formula & symmetry & case & method & remark & volume [Å³/atom] & experimental value \\
\hline
C6 Hf1 Si5 & P3m1, no. 156 & - & GFN1-xTB (tight binding) & - & 12.1 & - \\
rutile manganous fluoride & - & - & PBE & doubtful: it relaxed to a cell whose proportions differ from the given one's by over 8% & 13.6 & volume = 13.10 Å³/atom (diffraction) \\
cobalt monoaluminide & C2/m, no. 12 & - & PBE & - & 12.2 & - \\
As3 In6 P2 Sb1 & P3m1, no. 156 & +2% biaxial strain in the (0001) plane & PBEsol & - & 23.1 & - \\
willemite-II trisilicon tetranitride & - & - & vdW-DF-C09 & - & 9.8 & Si3N4 (P63/m): volume = 10.40 Å³/atom (295 K, diffraction) \\
Mg1 Pb1 S1 Se1 & R3m, no. 160 & at 6 GPa & r²SCAN+rVV10 & - & 24.4 & - \\
As1 Rh1 V1 & Pnma, no. 62 & - & PBE & - & 14.7 & - \\
Mg1 O2 Zn1 & P3m1, no. 156 & at 10 GPa & PBE & - & 11.5 & - \\
Zn5S2Se2Te & R3m & - & Stillinger-Weber (force field) & - & 23.0 & - \\
KLaSn2O6 & P4/mmm & - & RPBE+D3 & - & 13.9 & - \\
Co2PtSi6 & P-3m1 & - & MACE-MPA-0 (machine-learned potential) & - & 14.1 & - \\
As2 Ga1 Sc1 & R-3m, no. 166 & - & optB88-vdW & - & 20.5 & - \\